Simulation summary

crystal	symmetry	system	method	remark	result	observed
C15 CaNi2	-	-	DFT (PBEsol)	-	mass per unit volume 5.927 g cm⁻³; avg. NN distance r_NN 2.642 Å; unit-cell edge length a 7.067 Å; mean distance d_avg of the 16 nearest atoms from the Ca site 2.962 Å	a = 7.252 Å (cubic Laves phase, powder XRD)
B2 CoAl	-	+0.75% strain applied along the [110] axis	DFT (PBEsol)	doubtful	mean Fermi speed 2.926 10⁵ m/s	-
otavite (CdCO3)	-	-	DFT (r2SCAN)	-	calculated smallest valence-to-conduction band gap at the same k-point 4.349 eV	-
LuAsO4	I41/amd	-	PET-OMAD-S (machine-learned potential)	-	B_0 118 GPa	-
rock-salt BaSe	-	-	PBE+SOC	-	calculated smallest valence-to-conduction band gap at the same k-point 1.996 eV	smallest direct gap = 3.66 eV (NaCl structure, 2 K, at X)
LiBC	P6_3/mmc	+1% strain applied along the [1-100] axis	DFT (PBEsol)	-	longitudinal wave velocity of the polycrystalline aggregate 12.34 km/s; polycrystalline transverse sound velocity 7.870 km/s; Θ_D (elastic) 1311 K	-
B2NP	P-4m2	(001)-plane biaxial strain: -1.5%	DFT (PBEsol)	-	electron band mass 0.42 m_0	-
LuNiBC	P4/nmm	-	DFT (PBEsol)	-	resistivity ρ at 300 K 17 uOhm cm	-
RuIrCuPt intermetallic	P4mm	-	DFT (PBEsol)	-	C33 366.7 GPa; C44 156.2 GPa; intraband plasma frequency ω_p (isotropic average) 5.941 eV; basal-plane Drude plasma energy ħω_p 6.331 eV; intraband plasma frequency ω_p (E ∥ c) 5.070 eV; product of resistivity and electron mean free path, averaged over directions 7.823 10⁻¹⁶ Ω m²	-
ordered InP0.5As0.5	R-3m	-	DFT-LDA	-	volume 21 Å³ per atom	-
K4Mg4Sb3P	I4mm	-	rev-vdW-DF2	doubtful: it includes the strain energy of another functional's geometry	mixing enthalpy with respect to P4/nmm KMgSb and P4/nmm KMgP 16.49 meV atom⁻¹	-
rock-salt ScP	Fm-3m	-	DFT (PBEsol)	-	B_0 105 GPa	-
delafossite AgInO2	R-3m	under 4 GPa pressure	DFT (PBEsol)	-	C33 359.2 GPa; C44 6.92 GPa; Poisson's ratio (Voigt–Reuss–Hill average) 0.406	-
ordered Sn0.5Si0.5O2	Cmmm	-	PBEsol on HSE06 bands + spin-orbit coupling	-	spherically averaged electron mobility μ_n (300 K) 311.4 cm²/Vs	-
ordered Sc0.5Ga0.5N	R-3m	-	PBEsol on HSE06 bands + spin-orbit coupling	doubtful	spherically averaged electron mobility μ_n (300 K) 272.1 cm²/Vs; basal-plane electron mobility at 300 K 263.7 cm²/Vs; c-axis component of the electron mobility tensor at 300 K 288.8 cm²/Vs; average in-plane electron mobility at 300 K (strain plane) 263.7 cm²/Vs; μ_n (300 K, normal to strain plane) 288.8 cm²/Vs; directionally averaged hole mobility at 300 K 115.8 cm²/Vs	-
ordered Ta0.5Nb0.5N	P4/mmm	-	r2SCAN+SOC	-	volume 11 Å³ per atom	-
zinc-blende GaAs	-	+3% strain applied along the [001] axis	DFT (PBE)	doubtful: the gap is so narrow that the bands may be inverted	electron band mass 0.02 m_0	unstrained GaAs (zincblende, F-43m): electron mass = 0.068 m_e
zinc-blende ZnSe	F-43m	(111)-plane biaxial strain: +2%	HSEsol	-	calculated electronic band gap 2.1 eV	unstrained ZnSe (zincblende, F-43m): band gap = 2.7 eV (298 K)
epsilon-ZrH2	I4/mmm	-	optB88-vdW	-	volume 9 Å³ per atom	volume = 9.25 Å³/atom (diffraction)
titanium niobium carbide (TiNbC2)	P-3m1	-	DFT (PBEsol)	-	Θ_D (elastic) 754.8 K	-
D022 TiAl3	-	(001)-plane biaxial strain: +1.5%	SevenNet-l3i5 (machine-learned potential)	without LO-TO splitting	ω_max(Γ) 301 1/cm	-
zinc-blende InP	-	(111)-plane biaxial strain: -1.5%	GFN1-xTB (tight binding)	-	elastic strain energy 4.611 meV atom⁻¹; mean in-plane normal stress in the tension-positive convention -1.874 GPa	-
WMo2	I4/mmm	-	DFT (PBEsol)	without LO-TO splitting	ω_max(Γ) 259 1/cm	-
ε-TaN	P-62m	under 9 GPa pressure	DFT (r2SCAN)	-	N(E) within ~0.2 eV of E_F 0.082 states/eV per atom; intraband plasma frequency ω_p (isotropic average) 3.299 eV; basal-plane Drude plasma energy ħω_p 3.315 eV; intraband plasma frequency ω_p (E ∥ c) 3.266 eV; product of resistivity and electron mean free path, averaged over directions 35.80 10⁻¹⁶ Ω m²; bulk resistivity × MFP, basal plane 34.47 10⁻¹⁶ Ω m²	-
tantalum vanadium carbide (TaVC)	P3m1	-	PET-MAD-S 1.6 (machine-learned potential)	without LO-TO splitting	ω_max(Γ) 657 1/cm	-
AlB2-type YSi2	-	-	DFT-LDA	doubtful	mean Fermi speed 6.547 10⁵ m/s	-
ordered Hf0.5Ti0.5N	P-6m2	-	DFT (PBEsol)	doubtful	mean Fermi speed 4.209 10⁵ m/s	-
BaCd2P2	P-3m1	-	DFT (PBEsol)	-	calculated electronic band gap 0.8 eV	band gap = 1.46 eV (powder, photoluminescence)
Zr2CN	P4/mmm	-	PET-OMAD-S (machine-learned potential)	-	C44 125.0 GPa; Poisson's ratio (Voigt–Reuss–Hill average) 0.229; longitudinal wave velocity of the polycrystalline aggregate 7.830 km/s; polycrystalline transverse sound velocity 4.640 km/s; Θ_D (elastic) 664.0 K	-
ordered Ga0.5Al0.5N	P3m1	-	DFT (PBEsol)	-	E_f -1.1 eV/atom	-
CdSe	Fm-3m	-	PBE+D3	-	mean Fermi speed 4.217 10⁵ m/s; energy relative to zinc blende 85.04 meV atom⁻¹	-
cadmium lead sulfide (Cd2PbS3)	I-4m2	-	DFT (PBEsol)	without LO-TO splitting	ω_max(Γ) 271 1/cm	-